Calculated properties

compound & space group & method & mean atomic volume [Å3/atom] & experimental value \\
\hline
triclinic Y7Ac8ScO24 & P-1, no. 2 & r2SCAN & 16 & - \\
cubic CoN & F-43m, no. 216 & r2SCAN+rVV10 & 10 & - \\
Zn4Ge3Se10 & I-42d & r2SCAN+rVV10 & 24 & - \\
tetragonal Lu2IBr5 & P4_322, no. 95 & r2SCAN & 48 & - \\
monoclinic CdAlSiAs3 & Cc, no. 9 & r2SCAN & 24 & - \\
Lu3Ga2Al3O12 & Ia-3d & r2SCANh & 11 & - \\
cubic TiTa2W & F-43m, no. 216 & r2SCAN & 17 & - \\
Cu3GaTe4 & I-42m & r2SCAN+rVV10 & 26 & - \\
Sr4IrIn & C2/c & r2SCAN & 35 & - \\
AlSb & F-43m & HSEsol & 29 & volume = 28.86 Å³/atom (diffraction) \\
ZrRuRhAl & F-43m & r2SCAN & 15 & - \\
RhAl3 & P63/mmc & r2SCAN & 15 & - \\